Computed values

Formula; Symmetry; expt.; Method; V/N [Å^3/atom]
hexagonal ordered In0.5Ga0.5Se; P63mc; -; PET-OMat-S+D3(BJ) (machine-learned potential); 27.0
R8 tin; -; Sn (I41/amd): volume 27.05 Å³/atom (diffraction); GGA-PBEsol; 30.2
ZrGeO4; P21/c; ZrGeO4 (I41/a): volume 10.41 Å³/atom (diffraction); MACE-MPA-0 (machine-learned potential); 10.5
Cs2KCrF6; Fm-3m; volume 18.25 Å³/atom (diffraction); PBEsol+U; 18.0
D023 hafnium trialuminide; -; -; MACE-MPA-0 (machine-learned potential); 16.9
orthorhombic lead zirconate; Amm2; volume 14.36 Å³/atom (diffraction); GGA-PBEsol; 14.4
cubic potassium bismuthide; -; K3Bi (P63/mmc): volume 45.17 Å³/atom (diffraction); LDA; 36.3
orthorhombic Al5As6In; Pmm2; -; SevenNet-l3i5 (machine-learned potential); 24.6
monoclinic CuS4Zn; P21/c; -; PET-OMat-S (machine-learned potential); 17.2
orthorhombic barium titanate; -; volume 12.85 Å³/atom (diffraction); LDA; 12.5
triclinic ordered K2Zn0.5Cd1.5O3; P1; -; PBE+D3(BJ); 17.7
Mg7GeN6; Ibam; -; PET-OMAD-S (machine-learned potential); 11.8
orthorhombic tungsten trioxide; Cmcm; WO3 (P21/c): volume 13.24 Å³/atom (diffraction); PET-OMAD-S (machine-learned potential); 14.0
Cd6SeS5; Cm; -; GGA-PBEsol; 25.2
CuPt-ordered Ga2PAs; R3m; -; LDA; 20.9
orthorhombic ordered Hg0.5Cd0.5Te; Fdd2; -; GGA-PBEsol; 34.4
tetragonal ordered W0.875Mo0.125; P-4m2; -; PET-OMat-S (machine-learned potential); 16.4
WMoSe3S; P3m1; -; optB88-vdW; 20.6
orthorhombic lanthanum cuprate; Fmmm; volume 13.65 Å³/atom (diffraction); revPBE; 14.9
cubic CdH2; Fm-3m; -; PET-MAD-S 1.6 (machine-learned potential); 10.4
trigonal MgNb2O9PbSr2; P-3m1; -; GGA-PBE; 13.3
orthorhombic GeSiTi; F222; -; MACE-MPA-0 (machine-learned potential); 15.1
Ni6CuAgAl8; Cmmm; -; GGA-PBEsol; 12.4
monoclinic Ni5Pd2; C2/m; -; LDA; 11.4
Pb2TeSe; P4/mmm; -; GFN1-xTB (tight binding); 28.2
tetragonal CuO2Sn; P4mm; -; PBE+D3; 16.0
ZnHfO3; R3c; -; GGA-PBEsol; 11.4
tetragonal ordered HgSe0.5S0.5; P-4m2; -; LDA; 26.5
orthorhombic Al2PtTh; Cmcm; -; MACE-MPA-0 (machine-learned potential); 20.2
zinc-blende gallium phosphide; F-43m; volume 20.24 Å³/atom (diffraction); GGA-PBEsol; 20.1
monoclinic silver(II) fluoride; P21/c; AgF2 (Pbca): volume 13.59 Å³/atom (diffraction); PBE+D3(BJ); 15.3
rhombohedral C2SiTa; R3m; -; GGA-PBEsol; 12.2